Calculated properties

formula	space group	system	method	remark	result	expt.
Ti2PtAgAl2	P-6m2	-	PBEsol+SOC	-	mean density of states in a window of roughly ±0.2 eV centred on E_F 0.823 states/eV per atom	-
wurtzite CdSe	P63mc, no. 186	-0.5% biaxial strain in the (10-10) plane	r²SCAN	-	energy difference ΔE with respect to the unstrained lattice 0.304 meV atom⁻¹; average in-plane stress (tensile positive) -0.340 GPa	-
HfZr2SiC4	P3m1	-1.5% biaxial strain in the (11-20) plane	DD-r²SCANH	-	calculated band-gap energy 1.32 eV	-
SnAs2O6F2	P-3m1, no. 164	-	rVV10	-	volume per atom 14.8 Å3/atom	-
Heusler TiCo2Al	-	+3.6% biaxial strain in the (001) plane, other dimensions held	GGA-PBEsol	-	calculated band-gap energy 0.00 eV	-
Cd7S2Se2Te3	R3m, no. 160	on the lattice of Hg7S2Se2Te3	PET-OMat-S+D3(BJ) (machine-learned potential)	-	lowest optical phonon frequency at Γ (imaginary shown as negative) 15.44 cm⁻¹	-
orthorhombic LaYO3	-	at 6 GPa	r²SCAN	-	length of lattice vector a 6.030 Å; lattice parameter b 8.377 Å; c-axis lattice parameter 5.819 Å; theoretical density 6.232 g/cm3; average nearest-neighbor distance ⟨d_NN⟩ 2.249 Å; shortest La–neighbor distance in the first coordination shell 2.340 Å	LaYO3 (orthorhombic perovskite, Pnma): a = 5.89, b = 6.086, c = 8.511 Å (Pbnm setting, on the paper's own axes)
Cs4H4TeS3	Cm, no. 8	-	MACE-MPA-0+D3(BJ) (machine-learned potential)	without LO-TO splitting	highest phonon wavenumber at q = 0 (without LO–TO splitting) 4162 cm⁻¹	-
Ni2AuZn3	P4/mmm, no. 123	-	HSE	-	mean density of states in a window of roughly ±0.2 eV centred on E_F 0.245 states/eV per atom	-
γ-TiAl	P4/mmm	-	rev-vdW-DF2	without LO-TO splitting	highest phonon wavenumber at q = 0 (without LO–TO splitting) 305 cm⁻¹	-
Ti2MoSn	Cmcm, no. 63	-	HSE	-	mean density of states in a window of roughly ±0.2 eV centred on E_F 0.245 states/eV per atom	-
Si	Pbam	-	GGA-PBEsol	-	lowest optical phonon frequency at Γ (imaginary shown as negative) 88.84 cm⁻¹; orientation-averaged phonon thermal conductivity at 300 K 49.00 W/(m·K); average κ_L at 300 K (isotopically pure) 50.35 W/(m·K)	Si (diamond, Fd-3m): thermal conductivity = 156 W/(m K) (293 K)
Au2AgAl	Cmmm, no. 65	-	PET-OMAD-S (machine-learned potential)	-	ΔE_f -0.21 eV atom⁻¹	-
FeNiF6	R-3	-	PET-OMat-S (machine-learned potential)	-	volume per atom 12.4 Å3/atom	-
BaCaIr2Ge6	Amm2	at 6 GPa	GGA-PBEsol	without LO-TO splitting	highest phonon wavenumber at q = 0 (without LO–TO splitting) 277 cm⁻¹	-
Mg2Zn3STe4	R3m	-	PET-MAD-S 1.6 (machine-learned potential)	without LO-TO splitting	highest phonon wavenumber at q = 0 (without LO–TO splitting) 316 cm⁻¹	-